Calculated properties

compound & space group & case & measured & theory & average volume per atom [Å3/atom] \\
\hline
Cs$_2$MgZnSTe$_2$ & Cm & - & - & DFT (LDA) & 33 \\
NbNiAl$_2$ & Pmmn & - & - & optB86b-vdW & 15 \\
Nb$_3$V$_2$Cr & Cmmm & - & - & r2SCAN-L & 15 \\
Ga$_3$P$_2$As & C222 & - & - & r2SCAN+SOC & 21 \\
LiBeAs & P4/nmm & - & volume 14.57 Å³/atom (diffraction) & r2SCAN+D3(BJ) & 14 \\
Zr2AuAl3 & R-3m & - & - & EAM (force field) & 19 \\
ZrSe$_2$ & R-3m & +0.75% isotropic strain within the (0001) plane & - & rev-vdW-DF2 & 26 \\
NaBeAs & P6$_3$/mmc & - & volume 18.85 Å³/atom (diffraction) & DFT-HSE06 & 19 \\
Zn$_2$TaN$_3$ & Cmc2$_1$ & - & - & r2SCAN+D3(BJ)-ATM & 12 \\
TiPtS2Se2 & P3m1 & -1% uniaxial strain along [1-100] & - & r2SCAN+D3(BJ) & 21 \\
TiTa$_2$W & P4/mmm & - & - & SevenNet-l3i5 (machine-learned potential) & 17 \\
CaCd4Zn2 & I4/mmm & - & - & N12 & 21 \\
PbSn & R-3m & - & - & DFT-PBEsol & 38 \\
h-TiAl$_2$ & - & - & volume 16.09 Å³/atom (diffraction) & EAM (force field) & 17 \\
Cd$_5$SeTe$_4$ & R-3m & - & - & DFT-r2SCAN & 27 \\
Mg$_2$Cu$_3$As & R-3m & - & - & rev-vdW-DF2 & 15 \\